DFT results

With r2SCAN+rVV10, we obtain for Ir2Te5 (space group P-1) a V/N of 24.3 Å³ per atom.

Calculations on Ni11O12 (space group P-3m1) with r2SCAN+U yield a V/N of 9.4 Å³ per atom.

Calculations on AsCd2In6P9Sn2 (space group C2) with r2SCAN+rVV10 yield a V/N of 25.6 Å³ per atom.

Calculations on AgLiLu2Mg8S12 (space group P2/m) with r2SCAN meta-GGA yield a V/N of 18.6 Å³ per atom.

Calculations on Mn5Fe4Sb2Se5 (space group I4/mmm) with r2SCAN meta-GGA yield a V/N of 19.0 Å³ per atom.

With r2SCAN+U, we obtain for MgO2V (space group P4/mmm) a V/N of 9.8 Å³ per atom.

Calculations on Ca3MgN6Ta2 (space group C2/m) with r2SCAN meta-GGA yield a V/N of 12.2 Å³ per atom.

With r2SCAN meta-GGA, we obtain for F2NaNb2O4 (space group P3221) a V/N of 13.6 Å³ per atom.

Calculations on B2MnO6Zr (space group R-3) with r2SCAN+U yield a V/N of 10.4 Å³ per atom.

With r2SCAN meta-GGA, we obtain for NaBeP (space group P4/nmm) a V/N of 15.7 Å³ per atom.

Calculations on MgSbZr (space group P4/nmm) with r2SCAN meta-GGA yield a V/N of 23.3 Å³ per atom.

With r2SCAN meta-GGA, we obtain for Li2Si (space group Pnma) a V/N of 14.3 Å³ per atom.

Calculations on Cs3Fe2AuAl2H12 (space group P-1) with r2SCAN+rVV10 yield a V/N of 16.4 Å³ per atom.

With HSE06 hybrid DFT, we obtain for Al2SSi (space group I-42d) a V/N of 21.6 Å³ per atom.

Calculations on AgOScSe (space group P4/nmm) with HSEsol yield a V/N of 16.1 Å³ per atom.

In the lab, O3W (P21/c) shows a volume of 13.22 Å³/atom (diffraction). Calculations on O3W (space group R3) with r2SCAN+U yield a V/N of 17.0 Å³ per atom.

Calculations on Ga2O7Pt2 (space group C2/m) with r2SCAN meta-GGA yield a V/N of 11.8 Å³ per atom.

With r2SCAN meta-GGA, we obtain for MnRuSiV (space group F-43m) a V/N of 12.0 Å³ per atom.

With r2SCANh, we obtain for Ag2Ga2NiTe5 (space group C2) a V/N of 29.6 Å³ per atom.

Calculations on AgAuSb2Te2 (space group Cc) with r2SCAN+rVV10 yield a V/N of 27.7 Å³ per atom.

With r2SCAN meta-GGA, we obtain for AgCuO3 (space group Cc) a V/N of 11.1 Å³ per atom.

With r2SCAN+rVV10, we obtain for CdHgZn (space group P3m1) a V/N of 19.8 Å³ per atom.

When CuCl2 (C2/m) is measured, the volume is 21.92 Å³/atom (diffraction). With r2SCAN meta-GGA, we obtain for CuCl2 (space group Pnnm) a V/N of 22.6 Å³ per atom.

With r2SCAN+rVV10, we obtain for PdSi3P4 (space group I-42m) a V/N of 18.1 Å³ per atom.

Calculations on AlCs2O4Y (space group Pca21) with r2SCAN meta-GGA yield a V/N of 20.1 Å³ per atom.

Calculations on La5Pb3Ge (space group P63/mcm) with r2SCAN meta-GGA yield a V/N of 32.7 Å³ per atom.

With HSE06 hybrid DFT, we obtain for AlCNSi (space group P3m1) a V/N of 10.3 Å³ per atom.

With r2SCAN+rVV10, we obtain for Ag2In2Se3Te (space group C2) a V/N of 29.0 Å³ per atom.

With r2SCAN meta-GGA, we obtain for La4Po5Th (space group I4/m) a V/N of 36.1 Å³ per atom.

With r2SCAN+rVV10, we obtain for In2MgTe4 (space group I-4) a V/N of 35.2 Å³ per atom.

Calculations on AsP3Sn4 (space group R-3) with r2SCAN+rVV10 yield a V/N of 27.9 Å³ per atom.

With r2SCAN meta-GGA, we obtain for HgMgSe2 (space group I-42d) a V/N of 27.8 Å³ per atom.